DFT results

C14 Laves phase Ag₂K, substitutional Rb on the K site, 1 in every 12 substituted; DFT-r2SCAN; cell parameter a: 5.812 Å; length of lattice vector c: 9.940 Å; average bond length at the dopant site (16 nearest neighbors): 3.526 Å; volume change per atom: 0.608 %
ZnMg6CaO8 in P4/mmm, no. 123; DFT-r2SCAN; cell parameter a: 4.322 Å; length of lattice vector c: 8.556 Å
AuPd14Nb in P4/mmm, no. 123; DFT-r2SCAN; cell parameter a: 5.605 Å; length of lattice vector c: 7.732 Å
InHf2C MAX phase; DFT-r2SCAN; cell parameter a: 3.310 Å; length of lattice vector c: 14.78 Å; vs measured: a = 3.3, c = 14.73 Å (MAX phase)
TiSi2-type Al2Ru; DFT-r2SCAN; cell parameter a: 4.707 Å; lattice parameter b: 7.980 Å; length of lattice vector c: 8.782 Å; vs measured: a = 4.715 Å (on the paper's own axes)
TaAs in I41md, no. 109, vanadium at the tantalum position, 1 of 18 replaced; DFT-r2SCAN; cell parameter a: 3.430 Å; length of lattice vector c: 11.74 Å; average bond length at the dopant site (6 nearest neighbors): 2.560 Å; volume change per atom: -0.624 %
K3GeSe3 in C2/m, Pb substituting for Ge, 1 in 4; DFT-r2SCAN; cell parameter a: 9.147 Å; lattice parameter b: 13.03 Å; length of lattice vector c: 8.593 Å; average bond length at the dopant site (4 nearest neighbors): 2.661 Å; volume change per atom: 2.941 %
purple plague (AuAl2) in Fm-3m, Mg substituting for Al, 12.5% Mg; DFT-r2SCAN; cell parameter a: 6.055 Å; average bond length at the dopant site (4 nearest neighbors): 2.677 Å; volume change per atom: 2.218 %
NiCs2As2 in C2/c, no. 15, selenium at the arsenic position (SeAs), 1 of 12 replaced; DFT-HSE06; cell parameter a: 7.327 Å; lattice parameter b: 14.65 Å; length of lattice vector c: 6.102 Å; average bond length at the dopant site (3 nearest neighbors): 2.581 Å; volume change per atom: -0.107 %
orthorhombic FeSi2; DFT-HSE06; cell parameter a: 9.779 Å; lattice parameter b: 7.651 Å; length of lattice vector c: 7.727 Å; vs measured: a = 9.879, b = 7.801, c = 7.837 Å (polycrystal, 295 K, powder X-ray diffraction, on the paper's own axes)
ordered PtSe1.6Te0.4 in P-3m1, no. 164, sulfur at the selenium position (SSe) (site 3 of 4), 1 of 24 replaced; r2SCAN+D3(BJ); cell parameter a: 3.793 Å; length of lattice vector c: 25.90 Å; average bond length at the dopant site (3 nearest neighbors): 2.463 Å; volume change per atom: -0.151 %
Sc2GeSe in P4/mmm; DFT-r2SCAN; cell parameter a: 3.890 Å; length of lattice vector c: 5.474 Å; theoretical density: 4.840 g/cm3; average nearest-neighbor distance ⟨dNN⟩: 2.737 Å; mean bond length at the Sc site for 6-fold coordination: 2.746 Å
ordered TiNiGe0.75Si0.25 in Pm, no. 6, iron at the nickel position (FeNi) (site 1 of 4), 1 of 8 replaced; DFT-r2SCAN; cell parameter a: 6.211 Å; lattice parameter b: 3.705 Å; length of lattice vector c: 7.086 Å; average bond length at the dopant site (12 nearest neighbors): 2.663 Å; volume change per atom: 0.476 %
SnPdS in Pca21, no. 29; DFT-r2SCAN; cell parameter a: 6.180 Å; lattice parameter b: 6.186 Å; length of lattice vector c: 6.150 Å
TaGaO4 in Cmmm, no. 65, nitrogen at the oxygen position (NO) (next to 1 Ga and 2 Ta), 1 of 16 replaced; DFT-HSE06; cell parameter a: 6.465 Å; lattice parameter b: 6.692 Å; length of lattice vector c: 3.037 Å; average bond length at the dopant site (3 nearest neighbors): 2.048 Å; volume change per atom: 0.590 %
Zn2Cd4Se3Te3 in P3m1, no. 156, indium at the cadmium position (InCd) (site 4 of 4), 1 of 12 replaced; DFT-r2SCAN; cell parameter a: 4.396 Å; length of lattice vector c: 21.62 Å; average bond length at the dopant site (4 nearest neighbors): 2.758 Å; volume change per atom: 1.163 %
Mg2TiIn3S8 in R-3m, Bi substituting for Mg, 1 in 4; DFT-PBEsol; cell parameter a: 7.638 Å; length of lattice vector c: 18.57 Å; average bond length at the dopant site (4 nearest neighbors): 2.645 Å; volume change per atom: 3.409 %
GaHf6Sb2 in P-62m, no. 189, bismuth at the antimony position (BiSb), 1 of 6 replaced; DFT-r2SCAN; cell parameter a: 7.523 Å; length of lattice vector c: 3.899 Å; average bond length at the dopant site (9 nearest neighbors): 3.010 Å; volume change per atom: 0.655 %
SnPtBaGe2 in I4mm, no. 107; DFT-r2SCAN; cell parameter a: 4.727 Å; length of lattice vector c: 10.51 Å
chalcopyrite MgSiP2, rhenium at the magnesium position (ReMg), 25% Re substitution; DFT-r2SCAN; cell parameter a: 5.589 Å; length of lattice vector c: 10.42 Å; average bond length at the dopant site (4 nearest neighbors): 2.314 Å; volume change per atom: -2.496 %
4H-NbSe2 in P-6m2, O substituting for Se (site 3 of 4), 1 in 24; r2SCAN+D3(BJ); cell parameter a: 3.435 Å; length of lattice vector c: 25.38 Å; average bond length at the dopant site (3 nearest neighbors): 2.083 Å; volume change per atom: -0.858 %
V2Nb3CN4 in P3m1, no. 156, tantalum at the niobium position (Ta(Nb)) (site 1 of 3), 1 of 12 replaced; DFT-r2SCAN; cell parameter a: 2.897 Å; length of lattice vector c: 13.89 Å; average bond length at the dopant site (6 nearest neighbors): 2.196 Å; volume change per atom: -0.016 %
cubic CdSe in F-43m, no. 216, ruthenium at the cadmium position (RuCd), 1 of 16 replaced; DFT-r2SCAN; cell parameter a: 6.106 Å; average bond length at the dopant site (4 nearest neighbors): 2.468 Å; volume change per atom: -1.314 %
ZrPtZn2 in F-43m; DFT-r2SCAN; cell parameter a: 6.368 Å